{"compound": "wurtzite SiGe", "method": "PBEsol", "bulk modulus B0 [GPa]": 81}
{"compound": "Si-III", "system": "(001) plane strained biaxially by -1.5%", "method": "LDA", "remark": "without LO-TO splitting", "ω_max(Γ) [cm-1]": 481, "expt.": "unstrained Si (Fd-3m): highest zone-centre phonon = 520 cm⁻¹ (Raman scattering)"}
{"compound": "tetragonal Cu3YBa2O8", "space_group": "#123", "system": "ε_biax = +2% in the (001) plane, all other strains zero", "method": "PBEsol", "mean density of states in a window of roughly ±0.4 eV centred on EF [states/eV per atom]": 0.559, "strain energy [meV atom⁻¹]": 10.63, "direction-averaged in-plane stress σip (positive for tension) [GPa]": 7.073}
{"compound": "hexagonal SiC", "space_group": "#187", "method": "SevenNet-l3i5 (machine-learned potential)", "energy difference ΔE with respect to the R3m phase [meV atom⁻¹]": 1231}
{"compound": "monoclinic TaAlSr2O6", "space_group": "#12", "system": "uniaxial strain ∥ [010]: +3%", "method": "PBEsol", "unit-cell edge length a [Å]": 9.469, "b [Å]": 5.670, "unit-cell edge length c [Å]": 5.478, "D_calc [g/cm³]": 6.633, "average nearest-neighbour interatomic distance [Å]": 2.085, "shortest Ta–neighbor distance in the first coordination shell [Å]": 1.973}
{"compound": "TaSe2", "space_group": "P63/mmc", "system": "+1.5% biaxial strain in the (0001) plane", "method": "PBE+D3(BJ)", "calculated E_gap [eV]": 0.00, "expt.": "unstrained TaSe2 (2H, P63/mmc): band gap = 0 eV (a metal, no gap)"}
{"compound": "orthorhombic IrCaO3", "space_group": "#63", "system": "at a pressure of 12 GPa", "method": "PBE", "calculated E_gap [eV]": 0.00, "expt.": "IrCaO3 (post-perovskite, Cmcm) at ambient pressure: band gap = 0.34 eV (resistivity)"}
{"compound": "B2 TlCa", "method": "PBEsol", "volume per atom [Å^3/atom]": 27.9, "expt.": "volume = 28.47 Å³/atom (diffraction)"}
{"compound": "rhombohedral Cu5Ir", "space_group": "#166", "system": "at a pressure of 3 GPa", "method": "PBEsol", "unit-cell edge length a [Å]": 4.275, "unit-cell edge length c [Å]": 14.45, "D_calc [g/cm³]": 11.10, "average nearest-neighbour interatomic distance [Å]": 2.366, "shortest Cu–neighbor distance in the first coordination shell [Å]": 2.329, "maximum distance from Cu to its first-shell neighbors [Å]": 2.529}
{"compound": "trigonal Al2YScO6", "space_group": "#164", "method": "r2SCAN", "CBM effective mass [m_e]": 0.44}
{"compound": "rhombohedral InBN2", "space_group": "#160", "system": "at a pressure of 8 GPa", "method": "PET-OMat-S (machine-learned potential)", "volume per atom [Å^3/atom]": 10.3}
{"compound": "cubic SbPt7", "space_group": "#225", "method": "PBEsol", "D_calc [g/cm³]": 19.75, "average nearest-neighbour interatomic distance [Å]": 2.806, "unit-cell edge length a [Å]": 7.938, "average of the 12 shortest interatomic distances from the Sb site [Å]": 2.806}